First-principles data

Calculations on LuTiZr6 (P-6m2, No. 187) with r2SCAN yield a volume of 23.2 Å³ per atom.
Calculations on Ag2AlF5 (Immm) with LDA yield a calculated band gap of 1.20 eV.
With PET-OMat-S (machine-learned potential), we obtain for ordered Ti0.5Zr0.5O2 (C2/m, No. 12) (+3% [001] uniaxial strain, lateral dimensions fixed) an energy relative to the unstrained cell of 8.660 meV/atom and a uniaxial stress, positive in tension of 6.256 GPa.
Calculations on Sc3Ga2Al3P8 (Cmm2) (+0.8% biaxial strain in the (001) plane) with LDA yield a mean electron mass of 0.32 electron masses.
Calculations on Ge7C (Pm, No. 6) with r2SCAN yield a calculated band gap of 0.00 eV.
With MACE-MPA-0 (machine-learned potential), we obtain for Nb4B2SnSe (P-6m2) a volume of 15.7 Å³ per atom.
With PBEsol, we obtain for AuIn3P2Te2 (P-4m2, No. 115) (remark: without LO-TO splitting) a top optical phonon of 295 cm⁻¹.
Calculations on C16Co2F24Se8 (P-1, No. 2) with r2SCAN yield a largest spin moment on one atom of 1.039 μB.
With PBEsol, we obtain for FeNi4Zn3 (P4/mmm, No. 123) ((001) in-plane biaxial strain of -1%) a volume of 11.3 Å³ per atom.
Calculations on Ni2AgCu2Al5 (C2/m) (+1.2% biaxial strain in the (010) plane) with r2SCAN yield a density of states within about 0.2 eV of the Fermi level of 0.276 states/eV per atom and a mean in-plane stress, positive in tension of 2.840 GPa.
Calculations on MgTiAu4 (Cmmm, No. 65) with SevenNet-0 (machine-learned potential) yield an energy of formation of -0.47 eV per atom.
Calculations on Pb3CdTe4 (R-3m) (-1.2% biaxial strain in the (0001) plane) with PET-MAD-S 1.6 (machine-learned potential) yield a volume of 32.9 Å³ per atom.
Calculations on V2Se (P4/nmm, No. 129) (+0.8% axial strain in the [001] direction) with TASK yield a density of states within about 0.2 eV of the Fermi level of 0.694 states/eV per atom.
With WC, we obtain for Ca4BiS2Cl (I4/mmm, No. 139) (remark: without LO-TO splitting) a top optical phonon of 256 cm⁻¹.
With HSE06, we obtain for ordered In0.5Ga0.5As (P3m1, No. 156) (at the lattice parameters of InGaP2) a calculated smallest direct gap of 0.990 eV. In the lab, In0.5Ga0.5As (alloy, F-43m) shows a band gap of 0.72 eV (polycrystal, 300 K, direct, n = 5e16 to 2.5e18 cm-3, photoconductivity).
With r2SCAN, we obtain for Cu3AsS3Se (Cm) (-2.25% biaxial strain in the (010) plane, other dimensions held) a density of states within about 0.2 eV of the Fermi level of 0.074 states/eV per atom, an energy relative to the unstrained cell of 12.20 meV/atom and a mean in-plane stress, positive in tension of -4.588 GPa.
With PBEsol, we obtain for VNi2Al (P4/mmm, No. 123) (remark: without LO-TO splitting) a top optical phonon of 334 cm⁻¹.
With r2SCAN, we obtain for Mn3Cr5Fe3Si5 (R3m, No. 160) ((0001) in-plane biaxial strain of -1.5%) (remark: doubtful: the cells may be in different spin or electronic states, so their differences needn't come from the stated change) a density of states within about 0.4 eV of the Fermi level of 0.418 states/eV per atom.
Calculations on Zn2SbNi3O8 (R-3m, No. 166) with rev-vdW-DF2 (remark: not the ground state) yield a net moment of 0.36 μB per atom.
With PBEsol+DMFT, we obtain for RuCo5Cu2 (P-6m2) (+3.38% shear strain between [11-20] and [0001]) a calculated band gap of 0.00 eV.
Calculations on SnB2O3F2 (P31m) with r2SCAN yield a volume of 10.4 Å³ per atom.
With HSE06, we obtain for Na5AgAs2S8 (Pm, No. 6) (+1.5% axial strain in the [010] direction) a calculated smallest direct gap of 2.949 eV.
Calculations on NbCr4Al3 (P4/mmm, No. 123) with rVV10 yield a net moment of 1.05 μB per atom.
With evGW0@r2SCAN, we obtain for epsilon-InSe (P-6m2, No. 187) (+2.4% axial strain in the [11-20] direction) a calculated band gap of 1.25 eV. Experiment gives unstrained InSe (P-6m2) a band gap of 1.31 eV (4 K, near-band-edge photoluminescence peak).
With r2SCAN, we obtain for Ti2SnN (P63/mmc) (+1% biaxial strain in the (0001) plane) a strain normal to the (0001) plane of -0.695 %.
With PBEsol, we obtain for BeCu3S4 (P-43m, No. 215) a density of states within about 0.2 eV of the Fermi level of 0.539 states/eV per atom, a shear modulus (Hill average) of 31.16 GPa, a Young's modulus (Hill average) of 84.41 GPa, an elastic constant C11 of 126.2 GPa, an elastic constant C12 of 81.97 GPa and an elastic constant C44 of 39.23 GPa.
With optB88-vdW, we obtain for Ge2H4O2SSe (Pc, No. 7) (under 2 GPa pressure) a hole mass (harmonic mean over directions) of 1.067 m_e.
With PBEsol, we obtain for Ba2UAu2S5 (C2/m, No. 12) a shear modulus (Hill average) of 17.91 GPa, a Young's modulus (Hill average) of 48.54 GPa, a largest spin moment on one atom of 1.820 μB, a Poisson's ratio (Hill average) of 0.355, a longitudinal speed of sound in a polycrystal of 3.287 km/s and a transverse speed of sound in a polycrystal of 1.560 km/s.
With r2SCAN, we obtain for MgYNi4 (F-43m, No. 216) an energy of formation of -0.35 eV per atom.
Calculations on HfSn4S4Se6 (P3m1, No. 156) (ε_biax = +2% in the (0001) plane, all other strains zero) with rev-vdW-DF2 yield an onset of strong absorption (10 per μm) of 1.561 eV, a reflectance at 589 nm of 36.40 %, a refractive index at 589 nm of 3.711, an extinction coefficient at 589 nm of 1.070, a refractive index at 193 nm of 1.307 and an extinction coefficient at 193 nm of 2.352.
With GAM, we obtain for CrNiF6 (R-3) (-2% biaxial strain in the (0001) plane) a volume of 11.8 Å³ per atom.
With r2SCAN, we obtain for YZrGe (I4/mmm, No. 139) an energy of formation of -0.80 eV per atom.